Calculated properties

| compound | symmetry | system | method | volume [Å³/atom] | experiment |
|---|---|---|---|---|---|
| cubic HgCsCl₃ | - | - | MACE-MPA-0 (machine-learned potential) | 31.6 | volume 32.20 Å³/atom (diffraction) |
| hafnium monosilicide | Cmcm, No. 63 | - | GGA-PBE | 17.7 | HfSi (Pnma): volume 16.97 Å³/atom (diffraction) |
| chalcopyrite CuGaS2 | I-42d | started as Cc | r2SCAN meta-GGA | 18.8 | volume 18.72 Å³/atom (diffraction) |
| CaSrO₂ | R-3m, No. 166 | at 4 GPa | CHGNet 0.3.0 (machine-learned potential) | 15.2 | - |
| ZrHfSrBaO₆ | Pmmm, No. 47 | uniaxial strain ∥ [001]: -0.5% | r2SCAN meta-GGA | 14.4 | - |
| Pd₂IrFe | Fm-3m, No. 225 | - | MACE-MPA-0 (machine-learned potential) | 15.0 | - |
| Ga5AlP4As2 | Cm | -3% biaxial strain in the (100) plane | GGA-PBEsol | 20.2 | - |
| silicon dioxide | Pna2₁, No. 33 | - | Vashishta (force field) | 14.1 | SiO2 (P3221): volume 12.57 Å³/atom (diffraction) |
| Bi₂LuO₄Cl | P4/mmm, No. 123 | - | GGA-PBE | 16.8 | volume 16.18 Å³/atom (diffraction) |
| LaAsS₃ | P2₁/m, No. 11 | - | PET-MAD-S 1.6 (machine-learned potential) | 23.0 | - |
| Ba2ZrTiO6 | P4mm | - | PET-OMAD-S (machine-learned potential) | 13.6 | - |
| HfSn3Se8 | R-3m | - | GGA-PBE | 27.9 | - |
| Ga₂InAsSb₂ | I-4m2, No. 119 | uniaxial strain ∥ [100]: +0.5% | DFT-LDA | 27.8 | - |
| Ga₃Co₂Ir | P4/mmm, No. 123 | at 3 GPa | PET-OMat-S (machine-learned potential) | 12.6 | - |
| GaIn₂PSb₂ | Imm2, No. 44 | - | GGA-PBE | 31.1 | - |
| CdAgMg₂ | Fm-3m, No. 225 | at 4 GPa | PET-MAD-S 1.6 (machine-learned potential) | 18.0 | - |
| AlGaIn₄As₆ | Cm, No. 8 | at 1 GPa | r2SCAN meta-GGA | 26.1 | - |
| FeCo2Pd | P4mm | +1.2% biaxial strain in the (110) plane | PET-OMat-S (machine-learned potential) | 12.4 | - |
| LiNaO₈Cl₂ | Amm2, No. 38 | -1.2% isotropic strain within the (100) plane | GGA-PBE | 13.5 | - |
| La2YCu3O6 | C2/m | - | GGA-PBEsol | 16.8 | - |
| GeTiO₄ | Cmmm, No. 65 | - | LDA+U | 9.9 | - |
| TiNbAlC | P-6m2 | - | r2SCAN meta-GGA | 14.1 | - |
| VMnBa₂O₆ | Pmm2, No. 25 | - | PET-OMat-S (machine-learned potential) | 13.5 | - |
| AlInAsSb | Pmm2, No. 25 | - | PET-OMAD-S (machine-learned potential) | 28.4 | - |
| yellow thallous iodide | - | - | rev-vdW-DF2 | 39.0 | volume 38.86 Å³/atom (diffraction) |
| hexagonal lanthanum(III) oxide | P-3m1, No. 164 | - | GGA-PBEsol | 15.9 | La2O3 (Ia-3): volume 18.62 Å³/atom (diffraction) |
| vacancy-ordered double perovskite cesium hexachlorostannate(IV) | Fm-3m, No. 225 | -1.5% isotropic strain within the (001) plane | GGA-PBEsol | 30.3 | unstrained Cs2SnCl6 (Fm-3m): volume 30.77 Å³/atom (diffraction) |
| hafnium germanate | R-3m, No. 166 | - | r2SCAN meta-GGA | 9.9 | HfGeO4 (I41/a): volume 10.34 Å³/atom (diffraction) |
| orthorhombic NiTiSi | - | +2% isotropic strain within the (001) plane | GGA-PBEsol | 13.1 | unstrained NiTiSi (Pnma): volume 13.19 Å³/atom (diffraction) |
| VSiC₂ | P6₃mc, No. 186 | - | GGA-PBEsol | 10.8 | - |
| Ti4Ru2CN | P-3m1 | - | r2SCAN meta-GGA | 12.4 | - |
| Al₂NP | P3m1, No. 156 | -2.25% isotropic strain within the (10-10) plane | GGA-PBE | 14.8 | - |